Calculated properties

In₂Ga₃AlN₆ (Cm); GFN1-xTB (tight binding) (remark: without LO-TO splitting); highest zone-center phonon: 505 cm⁻¹
Si2N2O (Cmc21), +2% uniaxial strain along [100]; DFT-LDA; longest distance from Si to its first shell of neighbours: 1.729 Å; mean transverse strain: -0.465 %
Au4In7Sn (P-43m); DFT-LDA; formation energy: -0.21 eV per atom
In₂B₂PSb₃ (P3m1); PET-OMAD-S (machine-learned potential); lowest optical phonon at the zone centre (negative if imaginary): 30.68 cm⁻¹
TiMoN₂ (P6̄); PET-OMat-S (machine-learned potential); lowest optical phonon at the zone centre (negative if imaginary): 161.9 cm⁻¹
Pb₂MgSSe₂ (Immm); MACE-MPA-0 (machine-learned potential); shear modulus (Hill average): 23.26 GPa; Young's modulus (Hill average): 60.01 GPa; Poisson's ratio (Hill average): 0.290; longitudinal speed of sound in a polycrystal: 3.455 km/s; transverse speed of sound in a polycrystal: 1.879 km/s; elastic Debye temperature: 209.6 K
TiGeC₂ (P6₃mc); PET-OMat-S (machine-learned potential); bulk modulus: 157 GPa
B2 NiMn (Pm-3m); revPBE; volume: 12.8 Å³ per atom; vs experiment: volume = 13.23 Å³/atom (diffraction)